Computed values

SnCd3Pt3Sb [Pm], +2% equibiaxial strain in (100) by DFT (PBE) → average volume per atom 21.7 Å³/atom
Au6Cs4S5 [P31m], +4.5% equibiaxial strain in (0001) by PET-MAD-S 1.6+D3(BJ) (machine-learned potential) → average volume per atom 32.5 Å³/atom; vs expt.: unstrained Au6Cs4S5 (P31m): volume = 32.04 Å³/atom (diffraction)
RuSr2O2S2 [I4/mmm], +1.5% equibiaxial strain in (110) by WC → DOS within ~0.2 eV of EF 0.499 states/eV per atom, spin polarization near EF -41.38 %, largest local magnetic moment (spin contribution) 1.232 μB
Pd2Pt2GeSi3 [Pm], -0.5% equibiaxial strain in (001) by PET-OMAD-S (machine-learned potential) → average volume per atom 15.0 Å³/atom